Calculated properties

According to M06-SX, Cd2Mg2SSe3 (space group Amm2) has a calculated bandgap energy of 2.7 eV.

According to rMS-RPBEl, Ru2ZrN (space group Cmmm) has a calculated bandgap energy of 0.0 eV.

At the HISS level, Ti₅Cu₃ (space group P4/mmm, no. 123) shows a calculated bandgap energy of 0.0 eV.

At the r2SCAN0 level, LaYO4 (space group Cm) (on the lattice of LuYO4) shows a calculated bandgap energy of 6.7 eV.

According to HISS+SOC, Ca6TiS8 (space group Fm-3m) has a calculated bandgap energy of 3.0 eV.

According to GW (G0W0@PBEsol), AlNbO₄ (space group P2/c, no. 13) (biaxially strained by +1% in the (100) plane) has a calculated bandgap energy of 4.9 eV.

As measured, Sr3V2O8 (R-3m) has a band gap of 3.45 eV (powder, 295 K, UV-visible diffuse reflectance). According to DD-RSH-CAM, Sr3V2O8 (space group R-3m) has a calculated bandgap energy of 7.2 eV.

Experiment gives Sn0.1Ge0.9 (alloy, Fd-3m) a smallest direct gap of 0.53 eV (film, 59 nm, 82 K, photovoltage spectroscopy). At the GFN1-xTB (tight binding) level, ordered Sn₀.₁Ge₀.₉ (space group I4̄m2, no. 119) shows a calculated bandgap energy of 0.0 eV.

According to HSEsol, AgZn₂AlTe₄ (space group I4̄2m, no. 121) (1.5 GPa) has a calculated bandgap energy of 2.2 eV.

According to DFT-HSE06, Ti₂CuAl₃ (space group R3̄m, no. 166) has a calculated bandgap energy of 0.0 eV.

According to DFT-PBEsol, PtSeS (space group P2/m) has a calculated bandgap energy of 0.4 eV.

At the DFT-HSE06 level, PbTiO₃ (space group Imma, no. 74) (using the PbHfO₃ cell parameters) shows a calculated bandgap energy of 2.9 eV.

According to DFT-r2SCAN, CsScS2 (space group P63/mmc) (-3% uniaxial strain along [1-100]) has a calculated bandgap energy of 1.8 eV.

At the DD-r2SCANH level, ordered CsTa₀.₅Nb₀.₅O₃ (space group R3m, no. 160) shows a calculated bandgap energy of 4.9 eV.

At the HISS+SOC level, Cd₅ZnSeS₃Te₂ (space group Cm, no. 8) (biaxially strained by -1% in the (010) plane) shows a calculated bandgap energy of 1.7 eV.

According to DFT-r2SCAN, NaHf₂N₃ (space group P3̄m1, no. 164) (biaxially strained by +0.5% in the (0001) plane) has a calculated bandgap energy of 2.4 eV.

According to DFT-HSE06, TiRhAl₂ (space group P6̄m2, no. 187) has a calculated bandgap energy of 0.0 eV.

According to WC, Ag₂Al (space group Cmmm, no. 65) has a calculated bandgap energy of 0.0 eV.

At the DFT-PBEsol level, Mn₂CoSn₃ (space group Cmmm, no. 65) shows a calculated bandgap energy of 0.0 eV.

At the DD-RSH-CAM level, In₂GaP₃ (space group P3m1, no. 156) (biaxially strained by -2.25% in the (0001) plane) shows a calculated bandgap energy of 1.4 eV.

At the DFT-PBEsol level, V3Ag (space group Cmmm) (on the lattice of Mo3Ag) shows a calculated bandgap energy of 0.0 eV.

According to DFT-HSE06, RbTaF₆ (space group Fm3̄m, no. 225) (uniaxially strained by +1% along [111]) has a calculated bandgap energy of 8.8 eV.

As measured, unstrained Cu2MnSnS4 (stannite, I-42m) has a band gap of 1.59 eV (direct). According to DFT-HSE06, stannite Cu₂MnSnS₄ (biaxially strained by +0.5% in the (110) plane) has a calculated bandgap energy of 1.3 eV.

In experiments on LiGaO2 (orthorhombic, Pna21), the band gap is 5.6 eV. According to DFT-r2SCAN, LiGaO2 (space group I-42d) has a calculated bandgap energy of 3.9 eV.

At the DFT-HSE06 level, AcBr₂I (space group Cmcm, no. 63) (+3% axial strain along [010] at fixed cross-section) shows a calculated bandgap energy of 3.8 eV.

According to MS-PBEl, ZrSe2Br2 (space group C2/m) (-2.4% biaxial strain in the (001) plane) has a calculated bandgap energy of 1.5 eV.

At the DFT-HSE06 level, Si5C3Ge2 (space group I-4m2) (+1.6% biaxial strain in the (001) plane, other dimensions held) shows a calculated bandgap energy of 0.0 eV.

According to r2SCAN+D3(BJ), NaAlTe₂ (space group P3̄m1, no. 164) has a calculated bandgap energy of 1.0 eV.

According to HSEsol, ordered ZnTe₀.₂Se₀.₈ (space group Immm, no. 71) has a calculated bandgap energy of 0.0 eV.

At the DFT-HSE06 level, ordered In₀.₇₅Ga₀.₂₅S (space group Cmcm, no. 63) shows a calculated bandgap energy of 1.5 eV.

According to AM05, In2CO (space group R-3m) has a calculated bandgap energy of 0.0 eV.

At the HISS level, RuPt (space group P-6m2) shows a calculated bandgap energy of 0.0 eV.